DFT results

When Cu substituting for Si (next to 2 Ge and 8 W) in W10GeSi5 (C2) (1 in 10) is calculated with r2SCAN, the cell parameter a is 10.86 Å, the b is 9.672 Å, the c lattice constant is 4.938 Å, the average distance from the dopant site to its 10 nearest neighbors is 2.596 Å and the change in cell volume per atom is 0.033 %.
When a silicon atom occupying a carbon lattice site (Si_{C}) (6-fold site) in UCrC2 (Pnma, No. 62) (1 out of 16) is calculated with r2SCAN, the cell parameter a is 5.471 Å, the b is 3.156 Å, the c lattice constant is 10.86 Å, the average distance from the dopant site to its 6 nearest neighbors is 2.443 Å and the change in cell volume per atom is 2.709 %.
We ran r2SCAN on Na substituting for Ca (5-fold site) in Ca4Au2Ge (R-3m) (6.25% Na) and found that its cell parameter a is 5.054 Å, its c lattice constant is 25.09 Å, its average distance from the dopant site to its 5 nearest neighbors is 3.148 Å and its change in cell volume per atom is -0.734 %.
We ran r2SCAN on a gallium atom occupying a palladium lattice site (Ga_{Pd}) (11-fold site) in Pd2Ge (P31m, No. 157) (1 out of 18) and found that its cell parameter a is 6.812 Å, its c lattice constant is 3.375 Å, its average distance from the dopant site to its 11 nearest neighbors is 2.784 Å and its change in cell volume per atom is 0.353 %.
When a hydrogen atom occupying an oxygen lattice site (H_{O}) (next to 1 Ti) in Ba3ZrTi2O9 (Amm2, No. 38) (1 out of 18) is calculated with r2SCAN, the cell parameter a is 12.08 Å, the b is 5.823 Å, the c lattice constant is 5.837 Å, the average distance from the dopant site to its nearest neighbor is 2.185 Å and the change in cell volume per atom is -0.726 %.
When Sr2InAu3Ge4 (P-4m2) is calculated with r2SCAN, the cell parameter a is 4.459 Å, the c lattice constant is 11.13 Å, the crystallographic density Dx is 8.789 g cm⁻³, the mean nearest-neighbor separation is 2.772 Å and the average distance from Ge to its 4 nearest neighbors is 2.670 Å.
When K17CaSe18 (Cm, No. 8) is calculated with r2SCAN, the cell parameter a is 14.84 Å, the b is 15.39 Å and the c lattice constant is 10.67 Å.
We ran r2SCAN on ZrCrB (P4/nmm, No. 129) and found that its cell parameter a is 3.374 Å and its c lattice constant is 6.781 Å.
We ran r2SCAN on elpasolite Rb2NaInF6 and found that its cell parameter a is 8.659 Å. Experimentally, it has a = 8.674 Å (cubic elpasolite).
We ran r2SCAN on an antimony atom occupying a silicon lattice site (Sb_{Si}) in ZnIn6SiN8 (P-42m, No. 111) (1 out of 4) and found that its cell parameter a is 4.870 Å, its c lattice constant is 9.733 Å, its average distance from the dopant site to its 4 nearest neighbors is 2.030 Å and its change in cell volume per atom is 1.954 %.
When KSnFBr2 (P21/m) is calculated with HSE06+D3, the cell parameter a is 7.937 Å, the b is 4.276 Å, the c lattice constant is 8.788 Å, the crystallographic density Dx is 3.958 g cm⁻³, the mean nearest-neighbor separation is 2.560 Å and the conventional unit cell angle β is 108.8 deg.
We ran HSE06 on a nitrogen atom occupying a germanium lattice site (N_{Ge}) (site 2 of 2) in SnGe2Si9 (R3, No. 146) (1 out of 8) and found that its cell parameter a is 6.702 Å, its c lattice constant is 19.51 Å, its average distance from the dopant site to its 4 nearest neighbors is 2.157 Å and its change in cell volume per atom is -2.140 %.
We ran r2SCAN on Sn (P63/mmc, No. 194) and found that its cell parameter a is 4.634 Å, its c lattice constant is 15.20 Å, its crystallographic density Dx is 5.579 g cm⁻³, its mean nearest-neighbor separation is 2.838 Å and its shortest distance between non-H atoms is 2.835 Å. When Sn (body-centred tetragonal, I41/amd) is measured, the density is 7.28 g/cm³.
We ran HSE06 on Cs3Au2I (C2/c, No. 15) and found that its cell parameter a is 9.307 Å, its b is 16.14 Å, its c lattice constant is 9.300 Å, its crystallographic density Dx is 4.637 g cm⁻³, its mean nearest-neighbor separation is 3.755 Å and its conventional unit cell angle β is 109.4 deg.
When a mercury atom occupying an aluminum lattice site (Hg_{Al}) in Ti2Co4GaAl (P4/mmm, No. 123) (1 out of 4) is calculated with r2SCAN, the cell parameter a is 4.119 Å, the c lattice constant is 5.823 Å, the average distance from the dopant site to its 8 nearest neighbors is 2.616 Å and the change in cell volume per atom is 1.514 %.
We ran r2SCAN on a sulfur atom occupying a carbon lattice site (S_{C}) (site 2 of 5) in SiC (P3m1, No. 156) (1 out of 20) and found that its cell parameter a is 3.103 Å, its c lattice constant is 12.72 Å and its change in cell volume per atom is 2.643 %.
We ran r2SCAN on ScInAl6N8 (P3m1) and found that its cell parameter a is 3.199 Å and its c lattice constant is 20.74 Å.
When InGa6Sb7 (P1) is calculated with r2SCAN, the cell parameter a is 4.381 Å, the b is 9.787 Å and the c lattice constant is 10.72 Å.
We ran r2SCAN on Te substituting for Ge in half-Heusler TiPtGe (F-43m) (12.5% Te) and found that its cell parameter a is 5.997 Å, its average distance from the dopant site to its 4 nearest neighbors is 2.673 Å and its change in cell volume per atom is 2.409 %.
When ZrNiCuAl (P-6m2, No. 187) is calculated with r2SCAN, the cell parameter a is 4.143 Å, the c lattice constant is 8.004 Å, the crystallographic density Dx is 6.713 g cm⁻³, the mean nearest-neighbor separation is 2.523 Å and the minimum distance between any two atoms is 2.459 Å.
We ran r2SCAN on a phosphorus atom occupying an arsenic lattice site (P_{As}) (site 1 of 2) in Al5As2Sb3 (Cm, No. 8) (1 out of 6) and found that its cell parameter a is 13.96 Å, its b is 4.217 Å, its c lattice constant is 10.34 Å, its average distance from the dopant site to its 4 nearest neighbors is 2.429 Å and its change in cell volume per atom is -0.737 %.
We ran PBEsol on a titanium atom occupying a vanadium lattice site (Ti_{V}) (site 2 of 3) in V2O3 (R-3, No. 148) (6.25% Ti doping) and found that its cell parameter a is 4.789 Å, its c lattice constant is 14.73 Å, its average distance from the dopant site to its 6 nearest neighbors is 1.986 Å and its change in cell volume per atom is 0.716 %.
We ran r2SCAN on BaYCuTe3 (Cmcm, No. 63) and found that its cell parameter a is 4.436 Å, its b is 14.95 Å and its c lattice constant is 11.43 Å. Measurements on it find a = 4.401, b = 14.706, c = 11.287 Å (diffraction, on the paper's own axes).
When a zinc atom occupying a lithium lattice site (Zn_{Li}) in Li2CaGe (Fm-3m, No. 225) (1 out of 32) is calculated with r2SCAN, the cell parameter a is 6.593 Å, the average distance from the dopant site to its 8 nearest neighbors is 2.856 Å and the change in cell volume per atom is 0.123 %.